Calculated properties

compound; space group; system; theory; remark; result; experimental value
Sn3SSe3Te2; P3m1; on the lattice of Pt3SSe3Te2; HSE12s+SOC; -; calculated bandgap 0.00 eV; -
trigonal F6KRhSr; P312; biaxial ε∥ = +1.5%, (11-20) plane; DFT-r2SCAN; -; volume per atom 16.8 Å^3/atom; -
La2Ni3Ge; P-6m2; -; DFT-HSE06; -; calculated bandgap 0.00 eV; -
orthorhombic BrF2K3; Immm; uniaxially strained by +1.5% along [100]; SevenNet-0 (machine-learned potential); -; "strain-induced change in total energy 0.443 meV per atom; uniaxial stress (tension positive) 0.358 GPa"; -
rhombohedral BGa; R3m; -; DFT (LDA); -; "density of states within about 0.2 eV of the Fermi energy 0.204 states/eV per atom; average band velocity magnitude at EF 12.57 10⁵ m/s"; -
tetragonal Al4Pd5Zn; P4/mmm; with the lattice vectors of MgPd5Al4; DFT-PBEsol; -; calculated bandgap 0.00 eV; -
tetragonal Ag2Au; I4/mmm; with the lattice vectors of Pd2Au; DFT-r2SCAN; without LO-TO splitting; ω_max(Γ) 194 cm^-1; -
trigonal As4CaMg5; P-3m1; -; PBE0; -; calculated bandgap 2.32 eV; -
trigonal Re3S6Te2W; P3m1; -; HSE12s; -; largest local magnetic moment (spin contribution) 0.571 μB; -
tetradymite (Bi2Te2S); R-3m; -3% uniaxial strain along [11-20], other dimensions held; TM; -; calculated minimum direct energy gap 0.434 eV; unstrained Bi2Te2S (R-3m): band gap = 0.22 eV (polycrystal, from the Seebeck coefficient against temperature)
tetragonal AsCs2F5; I4mm; -; PET-MAD-S 1.6 (machine-learned potential); without LO-TO splitting; ω_max(Γ) 585 cm^-1; -
tetragonal TaTi; P4/mmm; -; DFT-HSE06; -; calculated bandgap 0.00 eV; -